{"formula": "monoclinic C₈H₁₀BrN₃O₂", "sg": "Cc", "xc": "r²SCAN+rVV10", "electron mass (at 2° from a) [m_e]": 1.4, "electron mass (at 2° from the normal to the ab plane) [m_e]": 17, "electron mass (along b) [m_e]": 25}
{"formula": "monoclinic CoNaKBr₄", "sg": "P2₁/m", "xc": "r²SCAN+U+rVV10", "electron mass (at 3° from c) [m_e]": 15}
{"formula": "monoclinic UKBS₄", "sg": "P2₁/m", "xc": "r²SCAN", "electron mass (along a) [m_e]": 2.3, "electron mass (along b) [m_e]": 3.6}
{"formula": "orthorhombic Bi₂Te₃", "sg": "Fmm2", "xc": "r²SCAN+rVV10", "electron mass (along a) [m_e]": 0.099, "electron mass (along c) [m_e]": 0.11, "electron mass (along b) [m_e]": 0.44, "experimental value": "Bi2Te3 (rhombohedral tetradymite, R-3m): electron mass = 0.06 m_e (in the basal plane, quantum oscillations); Bi2Te3 (tetradymite, R-3m): electron mass = 0.58 m_e (density-of-states)"}
{"formula": "orthorhombic TcLaNa₂N₄", "sg": "Pmn2₁", "xc": "r²SCAN", "electron mass (along c) [m_e]": 1.9, "electron mass (along a) [m_e]": 2.2, "electron mass (along b) [m_e]": 3.2}
{"formula": "triclinic C₈H₁₀Br₂N₆Zn", "sg": "P-1", "xc": "r²SCAN+rVV10", "electron mass (along a) [m_e]": 1.9, "electron mass (at 10° from the normal to the ac plane) [m_e]": 40}
{"formula": "langasite-type TaAl₃Sr₃Si₂O₁₄", "xc": "r²SCAN", "electron mass (in the ab plane) [m_e]": 20, "electron mass (along c) [m_e]": 1.3}
{"formula": "Mn2Zr3Se8", "sg": "C2/m", "xc": "r²SCAN+rVV10", "electron mass (along b) [m_e]": 0.27, "electron mass (at 28° from the normal to the ab plane) [m_e]": 0.50, "electron mass (at 6° from [10−1]) [m_e]": 2.4}
{"formula": "monoclinic WScSr₂O₆", "sg": "P2₁/c", "xc": "r²SCAN+U", "electron mass (along b) [m_e]": 0.53, "electron mass (at 2° from a) [m_e]": 0.71, "electron mass (at 2° from the normal to the ab plane) [m_e]": 13}
{"formula": "triclinic VInNa₂F₆", "sg": "P1", "xc": "r²SCAN+U", "electron mass (at 25° from [1−1−1]) [m_e]": 46}
{"formula": "rhombohedral Cr₂BaK₂O₈", "sg": "R-3m", "xc": "r²SCAN", "electron mass (in the ab plane) [m_e]": 4.9, "electron mass (along c) [m_e]": 4.3}
{"formula": "SrPtWO6", "sg": "P312", "xc": "r²SCAN", "electron mass (in the ab plane) [m_e]": 2.6, "electron mass (along c) [m_e]": 18}